Calculated properties

| crystal | symmetry | method | result | observed |
|---|---|---|---|---|
| F6NiZr | #148 | DFT (PBEsol) | isotropic shear modulus μ (Hill approximation) 18.11 GPa; VRH-averaged elastic modulus E 30.66 GPa; elastic stiffness constant C11 34.14 GPa; elastic stiffness constant C12 -24.17 GPa; elastic stiffness constant C13 4.92 GPa; elastic stiffness constant C33 56.28 GPa | - |
| MgSn2 | #12 | DFT (r2SCAN) | formation energy per atom 0.08 eV atom⁻¹ | - |
| GeSi7Sn2 | #44 | HISS | computed E_gap 0.86 eV | - |
| MgPt3 | #65 | DFT (r2SCAN) | formation energy per atom -0.57 eV atom⁻¹ | MgPt3 (Pm-3m): formation enthalpy -178 kJ/mol (powder, 298 K, solution calorimetry in tin) |